Calculated properties

Task: estimate the PET-OMat-S (machine-learned potential) result for ordered RuGe$_{0.5}$Si$_{0.5}$ [Pmn2$_1$].
Answer: compression modulus 195 GPa

Q: What does PBEsol give for Fe$_3$Pd [C2/m]?
A: The N(E) within ~0.2 eV of E$_F$ is 0.967 states/eV per atom, the degree of spin polarisation around E$_F$ is -66.82 % and the highest spin moment of any atom is 2.659 μB.

Task: estimate the PBE result for Mn$_6$CdGaC$_2$ [P4/mmm].
Answer: net magnetization 1.1 μB per atom

Q: What does PBEsol+D3 give for Na$_2$SiO$_3$ [Cmc2$_1$] (+1.2% isotropic strain within the (010) plane)?
A: The computed smallest direct gap is 4.299 eV.

Q: What does RPBE give for PbTaGe2 [Pmm2]?
A: The heat of formation is 0.6 eV/atom.

Task: estimate the PBEsol result for ScZnAlO$_4$ [R3m] (remark: without LO-TO splitting).
Answer: highest phonon wavenumber at q = 0 (without LO–TO splitting) 772 cm^-1

Task: estimate the rev-vdW-DF2 result for AcCl$_3$ [P6$_3$/m].
Answer: computed band gap 5.0 eV

Q: What does PBE give for PbSi$_7$ [I$\bar{4}$2m]?
A: The mean atomic volume is 22 A^3/atom.

Q: What does PET-MAD-S 1.6 (machine-learned potential) give for an isolated sheet of Sc$_2$Te$_3$ (+2% uniaxial strain along the shortest lattice vector)?
A: The min. optical phonon freq. at Γ (imag. as negative) is 44.77 cm^-1.

As measured, CdO (Fm-3m) has a volume of 12.94 Å³/atom (diffraction).
Task: estimate the SevenNet-0 (machine-learned potential) result for wurtzite CdO.
Answer: mean atomic volume 17 A^3/atom

Task: estimate the MACE-MPA-0 (machine-learned potential) result for BTaC2 [R3m] (remark: doubtful: it relaxed to a cell whose proportions differ from the given one's by over 8%; without LO-TO splitting).
Answer: highest phonon wavenumber at q = 0 (without LO–TO splitting) 702 cm^-1

In experiments on VN (Fm-3m), the volume is 8.77 Å³/atom (diffraction).
Task: estimate the PBEsol result for WC-type VN [P-6m2].
Answer: mean atomic volume 8 A^3/atom

Task: estimate the GLLB-SC result for W3MoS4Se4 [P3m1].
Answer: hole effective mass (harmonic mean over directions) 0.786 m_e

Q: What does rSCAN give for W$_2$C [P$\bar{3}$1m] (-2.25% isotropic strain within the (0001) plane)?
A: The mean atomic volume is 12 A^3/atom.

Q: What does PBEsol give for Mg$_2$Sb$_2$O$_7$ [C2/m]?
A: The heat of formation is -1.9 eV/atom.

When unstrained Si2N2O (Cmc21) is measured, the volume is 11.82 Å³/atom (diffraction).
Q: What does LDA give for sinoite (Si$_2$N$_2$O) (+2.4% [100] uniaxial strain)?
A: The mean atomic volume is 12 A^3/atom.

Task: estimate the MACE-MPA-0 (machine-learned potential) result for VHf$_2$NbC$_4$ [Pmmm].
Answer: mean atomic volume 11 A^3/atom

Q: What does r²SCAN give for SrCu$_2$As$_2$ [P$\bar{3}$m1]?
A: The length of lattice vector a is 4.055 Å, the unit cell dimension c is 7.243 Å, the density ρ is 5.871 g/cm³, the average nearest-neighbour interatomic distance is 2.536 Å, the distance from copper to the closest atom in its first coordination shell is 2.390 Å and the longest center-to-vertex distance in the Cu coordination polyhedron is 2.450 Å.

Q: What does BLYP give for W3CP2 [R32]?
A: The computed band gap is 0.0 eV.

Task: estimate the PET-OMat-S (machine-learned potential) result for AuZn [Pm$\bar{3}$m] (in the CuZn lattice) (remark: without LO-TO splitting).
Answer: highest phonon wavenumber at q = 0 (without LO–TO splitting) 232 cm^-1

Task: estimate the PET-OMat-S (machine-learned potential) result for an isolated sheet of MoSeTe (uniaxial strain ε$_{yy}$ = +1.5%, y in-plane and ⊥ shortest lattice vector).
Answer: energy difference ΔE with respect to the unstrained lattice 1.994 meV per atom and in-plane uniaxial stress (+ tensile, − compressive) 1.218 N/m

Task: estimate the PBEsol result for RuCu$_2$Al [Fm$\bar{3}$m].
Answer: mean atomic volume 13 A^3/atom

Q: What does PBEsol give for HfSiO$_4$ [P2] (-1.5% [010] uniaxial strain)?
A: The energy difference ΔE with respect to the unstrained lattice is 0.763 meV per atom and the uniaxial stress (tension positive) is -0.810 GPa.

Measurements on unstrained NiFe (P4/mmm) find a volume of 11.49 Å³/atom (diffraction).
Q: What does PBEsol give for NiFe [Fmmm] (-2% uniaxial strain along [100])?
A: The mean atomic volume is 11 A^3/atom.